Computed values

theta-Al2O3 (C2/m)
functional: DFT (r2SCAN)
lattice parameter a: 11.80 Å
unit cell dimension b: 2.909 Å
c lattice constant: 5.619 Å
ρ: 3.621 g/cm^3
mean nearest-neighbour distance: 1.785 Å
β (conventional cell): 104.1 deg
observed: a = 11.86, c = 5.63 Å (powder, X-ray diffraction, on the paper's own axes), density = 3.56 g/cm³ (θ, 293 K)

chalcopyrite copper gallium selenide(1 1 0) surface, 12.0 Å thin film
functional: DFT (PBE)
conduction band minimum below the vacuum level: 4.33 eV
observed: CuGaSe2 (I-42d): electron affinity = 4 eV

Ge3Si2 (Cm), tin-for-germanium substitution (Sn_Ge) (site 6 of 6), site fraction 1/18
functional: PW91
remark: doubtful: it includes the strain energy of another functional's geometry
ΔE_sub: 0.39 eV

MoP (P-6m2), (11-20) surface, 9.6 Å film
functional: DFT (LDA)
density of states within about 0.2 eV of the Fermi energy: 0.916 states/eV per atom

TaSnSe4 (P2/m)
functional: PBE+D3(BJ)
density of states within about 0.2 eV of the Fermi energy: 0.420 states/eV per atom
Voigt–Reuss–Hill shear modulus: 22.54 GPa
VRH Young's modulus: 56.00 GPa

GaAl5P6 (P3m1), neutral aluminum monovacancy (V_Al) (site 5 of 5), supercell of 36 atoms
functional: DFT (r2SCAN)
remark: doubtful: the moment doesn't fit the electron count, so bands are partly filled on this k-mesh
calculated largest spacing between adjacent energy levels near the Fermi level: 1.551 eV
calculated energy separation between the highest filled and lowest empty states: 0.000 eV

InGaAlSb3(1 0 0) surface (Imm2), 4.4 Å thin film
functional: DFT (PBEsol)
ionisation energy: 4.86 eV

AgAl(0001) surface (R-3m), 9.0 Å thin film
functional: PET-OMat-S (machine-learned potential)
surface energy: 0.84 J/m²

La2Sn (P63/mmc), (10-10) surface, 19.7 Å film
functional: PET-MAD-S 1.6 (machine-learned potential)
surface energy: 0.97 J/m²

Sb2SSeTe, neutral tellurium monovacancy (V_Te) (3-fold site) in a sheet, relative to the pure elements, supercell of 20 atoms
functional: revPBE
remark: doubtful: it includes the strain energy of another functional's geometry
E_f: 0.98 eV

Cu3Sn, (0001)-oriented film, approximately 9 Å thick
functional: DFT (LDA)
calculated E_gap: 0.00 eV

TiTa2Ge2Si4 (C2), neutral tantalum monovacancy (V_Ta), supercell of 27 atoms
functional: DFT (PBE)
mean outward displacement of first-shell atoms from the defect site: -0.054 Å
maximum change in position of a host atom: 0.161 Å

O3-NaCoO2 (R-3m), (11-20) surface, 7.2 Å film
functional: DFT (PBEsol)
electron work function: 3.34 eV

NiAs-type nickel bismuthide(11-20) surface (P6_3/mmc), 6.2 Å thin film
functional: DFT (r2SCAN)
density of states within about 0.4 eV of the Fermi energy: 0.727 states/eV per atom

TaNbO5 (Cm)
functional: DFT (PBEsol)
formation energy: -2.81 eV per atom

TaNO (C2/m), (100) surface, 6.2 Å film
functional: DFT (PBEsol)
ionisation energy: 7.41 eV

Ag2CuSn (P2_1/m)
functional: DFT (PBEsol)
remark: without LO-TO splitting
maximum zone-center phonon frequency (no LO-TO splitting): 178 cm-1

Ge3Si3N8 (R-3m), carbon-for-nitrogen substitution (C_N) (next to 2 Ge and 2 Si), 3.12% C-doped
functional: HSE06@PBE
calculated largest spacing between adjacent energy levels near the Fermi level: 2.094 eV
calculated energy separation between the highest filled and lowest empty states: 0.966 eV
net spin magnetic moment per cell: 1 μB
max. atomic spin moment ms: 0.155 μB

InLiO (P4/mmm), neutral interstitial indium (In_i), supercell of 24 atoms
functional: DFT (PBEsol)
density of states within about 0.4 eV of the Fermi energy: 0.149 states/eV per atom

YScN2 (C2/m), neutral nitrogen monovacancy (V_N) (next to 2 Sc and 4 Y), supercell of 32 atoms
functional: DFT (PBE)
mean outward displacement of first-shell atoms from the defect site: 0.081 Å
maximum change in position of a host atom: 0.120 Å

GaAlO3 (Cc), (010) surface, 5.6 Å film
functional: HSE06@PBE
conduction band minimum below the vacuum level: 3.49 eV

cesium tetrachloropalladate(II) (P4/mmm), neutral palladium monovacancy (V_Pd), supercell of 28 atoms
functional: DFT (PBE)
mean outward displacement of first-shell atoms from the defect site: 0.443 Å
maximum change in position of a host atom: 0.443 Å

sphalerite-type cadmium telluride, neutral tellurium-on-cadmium antisite (Te_Cd), 32-site supercell, μ_Te at the Te-rich limit
functional: PET-MAD-S 1.6 (machine-learned potential)
E_f: 1.43 eV

GeSi2N4 (P2_1/m)
functional: DFT (PBE)
lattice parameter a: 7.793 Å
unit cell dimension b: 2.985 Å
c lattice constant: 7.824 Å